DFT results

Formula	Symmetry	experiment	Functional	Result
CaGe2O5	Pbam	-	Boltzmann equation in r2SCAN	share of the lattice thermal conductivity that is tunnelling between modes at 300 K by the Boltzmann equation in r2SCAN 5.78 %; ratio of the best direction's lattice thermal conductivity to the worst's at 300 K by the Boltzmann equation in r2SCAN 1.55; lattice thermal conductivity in its worst direction at 300 K by the Boltzmann equation in r2SCAN 7.74 W/(m K); mean width of the phonons, as a share of their frequency, in r2SCAN at 300 K 1.3 %; mean lattice thermal conductivity in r2SCAN at 300 K 10.42 W/(m K)
Sc2TeS2	Immm	-	Boltzmann equation in r2SCAN	share of the lattice thermal conductivity that is tunnelling between modes at 300 K by the Boltzmann equation in r2SCAN 2.55 %; ratio of the best direction's lattice thermal conductivity to the worst's at 300 K by the Boltzmann equation in r2SCAN 1.71; lattice thermal conductivity in its worst direction at 300 K by the Boltzmann equation in r2SCAN 4.41 W/(m K); mean width of the phonons, as a share of their frequency, in r2SCAN at 300 K 2.9 %; mean lattice thermal conductivity at 300 K by the Boltzmann equation in r2SCAN 6.15 W/(m K)
Hf2AlN MAX phase	P63/mmc	-	Boltzmann equation in r2SCAN	share of the lattice thermal conductivity that is tunnelling between modes at 300 K by the Boltzmann equation in r2SCAN 0.00 %; mean width of the phonons, as a share of their frequency, in r2SCAN at 300 K 0.6 %
SrMg5O6	C2/m	-	Boltzmann equation in r2SCAN	share of the lattice thermal conductivity that is tunnelling between modes at 300 K by the Boltzmann equation in r2SCAN 20.86 %; ratio of the best direction's lattice thermal conductivity to the worst's at 300 K by the Boltzmann equation in r2SCAN 1.61; lattice thermal conductivity in its worst direction at 300 K by the Boltzmann equation in r2SCAN 2.76 W/(m K); mean width of the phonons, as a share of their frequency, in r2SCAN at 300 K 4.4 %; mean lattice thermal conductivity in r2SCAN at 300 K 3.62 W/(m K)
Mg4ZnO5	C2/m	-	Boltzmann equation in r2SCAN+rVV10	share of the lattice thermal conductivity that is tunnelling between modes at 300 K by the Boltzmann equation in r2SCAN 4.23 %; ratio of the best direction's lattice thermal conductivity to the worst's at 300 K by the Boltzmann equation in r2SCAN 1.87; lattice thermal conductivity in r2SCAN with dispersion forces at 300 K in the worst direction 12.31 W/(m K); mean width of the phonons, as a share of their frequency, at 300 K by the Boltzmann equation in r2SCAN 1.32 %; mean lattice thermal conductivity at 300 K by the Boltzmann equation in r2SCAN 17.54 W/(m K)
Ti5Al2CN2	R-3m	-	Boltzmann equation in r2SCAN	share of the lattice thermal conductivity that is tunnelling between modes at 300 K by the Boltzmann equation in r2SCAN 0.83 %; mean width of the phonons, as a share of their frequency, at 300 K by the Boltzmann equation in r2SCAN 0.47 %
LuMoO4	C2/c	-	Boltzmann equation in r2SCAN	share of the lattice thermal conductivity that is tunnelling between modes at 300 K by the Boltzmann equation in r2SCAN 5.46 %; mean width of the phonons, as a share of their frequency, at 300 K by the Boltzmann equation in r2SCAN 2.15 %
LaZnPO	P4/nmm	-	Boltzmann equation in r2SCAN	share of the lattice thermal conductivity that is tunnelling between modes at 300 K by the Boltzmann equation in r2SCAN 1.68 %; ratio of the best direction's lattice thermal conductivity to the worst's at 300 K by the Boltzmann equation in r2SCAN 2.69; lattice thermal conductivity in its worst direction at 300 K by the Boltzmann equation in r2SCAN 3.73 W/(m K); mean width of the phonons, as a share of their frequency, at 300 K by the Boltzmann equation in r2SCAN 2.05 %; mean lattice thermal conductivity in r2SCAN at 300 K 7.9 W/(m K)
AgInSnSe4	I-4	AgInSnSe4 (alloy, I-42d): thermal conductivity 0.47 W/(m K) (295 K)	Boltzmann equation in r2SCAN+rVV10	share of the lattice thermal conductivity that is tunnelling between modes at 300 K by the Boltzmann equation in r2SCAN 2.73 %; ratio of the best direction's lattice thermal conductivity to the worst's at 300 K by the Boltzmann equation in r2SCAN 1.02; lattice thermal conductivity in its worst direction at 300 K by the Boltzmann equation in r2SCAN 2.00 W/(m K); mean width of the phonons, as a share of their frequency, at 300 K by the Boltzmann equation in r2SCAN 1.85 %; mean lattice thermal conductivity at 300 K by the Boltzmann equation in r2SCAN 2.01 W/(m K); mean lattice thermal conductivity in r2SCAN with dispersion forces at 300 K in grains of 20 nm 0.693 W/(m K)
Cu2ZnGeTe2S2	C2	-	Boltzmann equation in r2SCAN	share of the lattice thermal conductivity that is tunnelling between modes at 300 K by the Boltzmann equation in r2SCAN 1.30 %; ratio of the best direction's lattice thermal conductivity to the worst's at 300 K by the Boltzmann equation in r2SCAN 1.06; lattice thermal conductivity in its worst direction at 300 K by the Boltzmann equation in r2SCAN 6.17 W/(m K); mean width of the phonons, as a share of their frequency, at 300 K by the Boltzmann equation in r2SCAN 2.10 %; mean lattice thermal conductivity at 300 K by the Boltzmann equation in r2SCAN 6.37 W/(m K)
ZrGe2O6	P-31m	-	Boltzmann equation in r2SCAN	share of the lattice thermal conductivity that is tunnelling between modes at 300 K by the Boltzmann equation in r2SCAN 2.57 %; ratio of the best direction's lattice thermal conductivity to the worst's at 300 K by the Boltzmann equation in r2SCAN 1.12; lattice thermal conductivity in its worst direction at 300 K by the Boltzmann equation in r2SCAN 15.90 W/(m K); mean width of the phonons, as a share of their frequency, at 300 K by the Boltzmann equation in r2SCAN 1.20 %; mean lattice thermal conductivity at 300 K by the Boltzmann equation in r2SCAN 17.13 W/(m K); mean lattice thermal conductivity in r2SCAN at 300 K in grains of 20 nm 6.38 W/(m K)
α-Al2O3	R-3c	thermal conductivity 29 W/(m K) (density 3800 kg/m3)	Boltzmann equation in r2SCAN	share of the lattice thermal conductivity that is tunnelling between modes at 300 K by the Boltzmann equation in r2SCAN 1.71 %; ratio of the best direction's lattice thermal conductivity to the worst's at 300 K by the Boltzmann equation in r2SCAN 1.10; lattice thermal conductivity in its worst direction at 300 K by the Boltzmann equation in r2SCAN 34.67 W/(m K); mean width of the phonons, as a share of their frequency, at 300 K by the Boltzmann equation in r2SCAN 0.73 %; mean lattice thermal conductivity in r2SCAN at 300 K 35.85 W/(m K)
MgCdSe2	Pmn21	-	Boltzmann equation in r2SCAN+rVV10	share of the lattice thermal conductivity that is tunnelling between modes at 300 K by the Boltzmann equation in r2SCAN 2.00 %; ratio of the best direction's lattice thermal conductivity to the worst's at 300 K by the Boltzmann equation in r2SCAN 1.37; lattice thermal conductivity in its worst direction at 300 K by the Boltzmann equation in r2SCAN 4.16 W/(m K); mean width of the phonons, as a share of their frequency, at 300 K by the Boltzmann equation in r2SCAN 1.40 %; mean lattice thermal conductivity in r2SCAN with dispersion forces at 300 K 4.9 W/(m K)
chalcopyrite MgSnP2	-	-	Boltzmann equation in r2SCAN	share of the lattice thermal conductivity that is tunnelling between modes at 300 K by the Boltzmann equation in r2SCAN 0.66 %; ratio of the best direction's lattice thermal conductivity to the worst's at 300 K by the Boltzmann equation in r2SCAN 1.16; lattice thermal conductivity in its worst direction at 300 K by the Boltzmann equation in r2SCAN 18.48 W/(m K); mean width of the phonons, as a share of their frequency, at 300 K by the Boltzmann equation in r2SCAN 0.72 %; mean lattice thermal conductivity at 300 K by the Boltzmann equation in r2SCAN 19.50 W/(m K)
NaZnAs	P4/nmm	-	Boltzmann equation in r2SCAN	share of the lattice thermal conductivity that is tunnelling between modes at 300 K by the Boltzmann equation in r2SCAN 6.36 %; ratio of the lattice thermal conductivity in r2SCAN with dispersion forces at 300 K in the best direction to that in the worst 1.82; lattice thermal conductivity in r2SCAN with dispersion forces at 300 K in the worst direction 1.70 W/(m K); mean width of the phonons, as a share of their frequency, in r2SCAN with dispersion forces at 300 K 2.72 %; mean lattice thermal conductivity in r2SCAN (with dispersion forces for layers and chains) at 300 K 2.63 W/(m K)
spinel MgRh2O4	Fd-3m	-	Boltzmann equation in r2SCAN	share of the lattice thermal conductivity that is tunnelling between modes at 300 K by the Boltzmann equation in r2SCAN 1.00 %; ratio of the best direction's lattice thermal conductivity to the worst's at 300 K by the Boltzmann equation in r2SCAN 1.00; lattice thermal conductivity in its worst direction at 300 K by the Boltzmann equation in r2SCAN 55.88 W/(m K); mean width of the phonons, as a share of their frequency, at 300 K by the Boltzmann equation in r2SCAN 0.50 %; mean lattice thermal conductivity in r2SCAN at 300 K 55.9 W/(m K)